## trigonal AlGa$_5$P$_4$As$_2$ [P3m1], uniaxial [11-20] strain of -0.8%
GGA-PBE results
average volume per atom: 22.0 Å3/atom

## orthorhombic Zn$_4$CuMn$_3$ [Cmmm]
LAK results
magnetic moment per atom: 1.31 Bohr magnetons per atom

## trigonal Zn$_2$HgS$_2$Se [P3m1]
DFT-LDA results
average volume per atom: 21.7 Å3/atom

## W3MoO12 [Pmm2], -3% biaxial strain in the (001) plane
GGA-PBEsol results
direction-averaged in-plane stress σ$_{ip}$ (positive for tension): -12.37 GPa

## tetragonal Ni$_2$Pt$_2$Co$_2$RuMn [P4/mmm], -3.6% (001) biaxial strain
GGA-PBEsol results
magnetic moment per atom: 1.04 Bohr magnetons per atom

## cubic Au$_8$Ca$_3$ [Im-3m], at p = 1.5 GPa
r²SCAN results
unit cell dimension a: 9.881 angstrom
D$_{calc}$: 11.68 g/cm3
⟨d$_{NN}$⟩: 2.838 angstrom
minimum first-shell distance around Ca: 3.094 angstrom
longest Ca bond length in the first coordination shell: 3.517 angstrom
volume change: -2.200 %

## HfSSe, sheet, biaxial strain ε$_∥$ = +1.5%
DFT-LDA results
lowest ω$_{opt}$(Γ) (< 0 if imaginary): 108.6 cm-1

## tetragonal perovskite NbKO$_3$
GGA-PBE results
remark: doubtful
c-axis lattice parameter: 4.207 angstrom
measured: a = 3.997, c = 4.064 Å (tetragonal, phase above 224 C)

## monoclinic ordered PdGe$_{0.125}$Si$_{0.875}$ [Cm], fixed Ni$_8$GeSi$_7$ cell
GGA-PBEsol results
density of states within about 0.4 eV of the Fermi energy: 0.209 states/eV per atom

## orthorhombic Nb$_2$TaN$_3$ [Amm2], uniaxial [010] strain of +4.5%
GGA-PBEsol results
longest N bond length in the first coordination shell: 2.253 angstrom
mean transverse strain ε$_{trans}$: -0.979 %

## monoclinic ordered Sn$_{0.3}$Ge$_{0.4}$Si$_{0.3}$ [Cm], +3% (11-20) biaxial strain
GGA-PBEsol results
average volume per atom: 26.2 Å3/atom

## rhombohedral ZnTi [R-3m]
MACE-MPA-0 (machine-learned potential) results
total energy with respect to the CsCl structure type: 171.6 meV atom⁻¹

## In3PAs2 [I-4m2]
mBJ results
calculated minimum direct band gap: 0.653 eV
measured: In3PAs2 (alloy, F-43m): band gap = 0.7 eV (0 K, transmission edge and photoluminescence)

## trigonal AuCu$_2$Cl$_3$ [P-3m1]
GGA-PBEsol results
average volume per atom: 17.0 Å3/atom

## Zn5S4Te [I-4m2], -4.5% biaxial strain in the (001) plane
DFT-LDA results
energy relative to the unstrained structure: 27.32 meV atom⁻¹
direction-averaged in-plane stress σ$_{ip}$ (positive for tension): -4.931 GPa

## CdHgZnS3 [P3m1], +4.5% shear strain between [1-100] and [11-20]
GGA-PBEsol results
⟨d$_{NN}$⟩: 2.420 angstrom
minimum first-shell distance around Cd: 2.494 angstrom
longest Cd bond length in the first coordination shell: 2.497 angstrom